First-principles data

formula & symmetry & system & method & remark & net magnetic moment [μB/atom] & experiment \\
\hline
CoPd2Ni & P4/mmm & - & RPBE & - & 0.85 & - \\
YMnS3 & Pm-3m & - & PBE & - & 0.74 & - \\
MnFeAs & P4/nmm & +3% uniaxial strain along [110], other dimensions held & LAK & - & 0.00 & - \\
V8Cr2O15F5 & Amm2 & - & PBE+U & - & 0.57 & - \\
V3PtZn8 & P4/mmm & - & PBE & not the ground state; doubtful & 0.02 & - \\
LiFePO4 & R-3 & - & LDA+U & not the ground state & 0.00 & LiFePO4 (orthorhombic olivine, Pnma): saturation moment per atom 0.6286 μB (single crystal, in a saturating field, 5 K, pulsed-field magnetization) \\
CuZnSn2O6 & R3 & - & PBEsol+D3(BJ) & - & 0.10 & - \\
Fe3Ni3Se8 & C2/m & - & optB88-vdW & - & 0.17 & - \\